DFT results

Compound; Symmetry; Theory; Bulk modulus in HSE06 [GPa]; Shear modulus in HSE06 [GPa]; Young's modulus in HSE06 [GPa]; experiment
α′-Ga2S3; Cc; DFT-HSE06; 34; 25; 61; bulk modulus 49 GPa (powder, high-pressure X-ray diffraction data of Lai et al.)
CaPb2O3; Pnma; DFT-HSE06; 24; 16; 40; -
Ga2ZnGeN4; I-42m; DFT-HSE06; 194; 110; 277; -
Cd2SnGeN4; Pmn21; DFT-HSE06; 148; 64; 168; -